[MS0] Sr₃SiO [Pnma, No. 62], +4.5% shear, axes [010] and [001]: calculated band gap = 0.75 eV; vs measured: unstrained Sr3SiO (Pnma): band gap 0.84 eV (powder, diffuse reflectance)
[DFT-r2SCAN] TiVMo2O6 [R3], -1% uniaxial strain along [0001]: calculated band gap = 0.00 eV
[DFT-PBEsol] Mo₃Ni₅ [Pmm2, No. 25]: calculated band gap = 0.00 eV
[HSE12s] CuSeF [C2/m, No. 12]: calculated band gap = 0.00 eV
[DFT-HSE06] HgB₂GeO₆ [R3̄, No. 148], ε_biax = -1.5% in the (112̄0) plane: calculated band gap = 3.99 eV
[DFT (LDA)] C₁₀H₇Sb₃ [P1̄, No. 2], at a pressure of 3 GPa: calculated band gap = 0.00 eV
[PBEsol+D3(BJ)] C₂₂H₁₂S₂ [P2₁, No. 4], +3% shear, axes [010] and [100] (remark: doubtful: the cells may differ in a second way, such as a distortion that only some of them made, so their differences needn't come from the stated change): calculated band gap = 1.33 eV
[DFT-PBEsol] Au₈Ag₃ [C2/m, No. 12], ε_biax = +1.5% in the (001) plane: calculated band gap = 0.00 eV
[DFT-HSE06] SnGeCSi₅ [P222, No. 16], uniaxially strained by +3% along [001], zero transverse strain: calculated band gap = 0.00 eV
[DD-PBE0] CO₂ [Cc, No. 9]: calculated band gap = 11.06 eV
[DFT-HSE06] BeAg2GeSe4 [Ama2]: calculated band gap = 0.00 eV
[TM] GeH₂ClI [Pna2₁, No. 33]: calculated band gap = 3.74 eV
[DFT-HSE06] B2 FeAl, ε_biax = +1.6% in the (111) plane: calculated band gap = 0.00 eV; vs measured: unstrained FeAl (Pm-3m): band gap 0 eV (metallic, no gap)
[HISS] MnAl2HfO6 [R3] (remark: not the ground state): calculated band gap = 6.00 eV
[DFT (LDA)] LuAlH₆ [R3̄m, No. 166], at a pressure of 2 GPa: calculated band gap = 1.67 eV
[HSE06+D3] InGa₇Se₅S₃ [P3m1, No. 156], at a pressure of 4.5 GPa: calculated band gap = 1.57 eV